Simulation summary

With PBE, we obtain for monoclinic CoNi2Pt in P2/m, #10 an electronic DOS in a window of about ±0.4 eV centered on the Fermi energy of 1.283 states/eV per atom, a near-EF spin polarization of -64.40 % and a maximum local spin moment of 1.816 Bohr magnetons.

With SCAN, we obtain for orthorhombic O4TiV in Pnc2, #30 a magnetic moment per atom of 0.2 μB/atom.

With LDA, we obtain for trigonal CNTaW in P3m1, #156 (m/n superlattice, m = 3, n = 3) a crystal density of 12.99 g/cm³, a nearest-neighbor distance averaged over all atoms of 1.974 Å, an a of 3.104 Å, a unit cell dimension c of 17.96 Å, an average bond length from N to its 4 closest atoms of 2.046 Å and an average bond length from C to its 4 closest atoms of 2.034 Å.

Calculations on orthorhombic ordered TiTa0.5Nb0.5SiGe in Pmm2, #25 (m/n superlattice, m = 2, n = 2) with LDA yield an electronic DOS in a window of about ±0.4 eV centered on the Fermi energy of 0.569 states/eV per atom.

Calculations on Mn2AsP in P21/c (2 + 2 superlattice) with PET-OMat-S (machine-learned potential) yield a modulus of rigidity (Hill average) of 94.75 GPa, a Young's modulus E in the Hill approximation of 236.5 GPa, a ν (Hill average) of 0.248, a longitudinal wave speed cL in a polycrystal of 6.431 km s⁻¹, an isotropic aggregate VS of 3.723 km s⁻¹ and an elastic Debye temperature θD of 521.8 K.

With PET-OMat-S (machine-learned potential), we obtain for trigonal C2N2Ta2TiW in P3m1, #156 (m/n superlattice, m = 1, n = 1) an E_form of -0.6 eV atom⁻¹.

Calculations on Zn4TeSeS2 in P-4m2 (1 + 1 superlattice) with r2SCAN yield a calculated E_gap of 1.5 eV.

With r2SCAN, we obtain for trigonal BiCuPdSn in P3m1, #156 an electronic DOS in a window of about ±0.4 eV centered on the Fermi energy of 0.379 states/eV per atom.

Calculations on orthorhombic ordered Cd0.5Mg0.25Zn0.25Se0.25Te0.75 in Pmm2, #25 (m/n superlattice, m = 2, n = 2) with PBE yield a crystal density of 4.995 g/cm³, a nearest-neighbor distance averaged over all atoms of 2.684 Å, an a of 4.506 Å, a cell parameter along the b axis of 18.03 Å, a unit cell dimension c of 6.354 Å and an average bond length from Zn to its 4 closest atoms of 2.655 Å.

With r2SCAN, we obtain for a sheet of LuTlPI (remark: doubtful) a valence band maximum below the vacuum level of 5.6 eV.

With PBEsol, we obtain for Co2NiPdSi3Ge in Pm (1 + 1 superlattice) an electronic DOS in a window of about ±0.4 eV centered on the Fermi energy of 0.392 states/eV per atom.

With PBE0, we obtain for hexagonal ordered W0.5Mo0.5S2 in P-6m2, #187 a calculated E_gap of 2.2 eV. Experimentally, W0.5Mo0.5S2 (alloy, P63/mmc) has a band gap of 1.4 eV (photoluminescence at ambient conditions).

With PBE+D3(BJ), we obtain for a sheet of BiSbTe3 (two layers, turned 180°, Te over a deeper Te) a bilayer E_bind per unit area of 0.438 J/m2.

Calculations on trigonal ordered Al0.5Ga0.5As in P3m1, #156 (m/n superlattice, m = 2, n = 2) with PBEsol yield a harmonic mean of the directional hole effective masses of 0.164 mₑ.

With rSCAN, we obtain for L21 Co2SnV (remark: doubtful: it includes the strain energy of another functional's geometry) an E_form of -0.1 eV atom⁻¹.

Calculations on hexagonal ordered Hf0.5Zr0.5N in P-6m2, #187 with PBEsol yield an E_form of -1.9 eV atom⁻¹.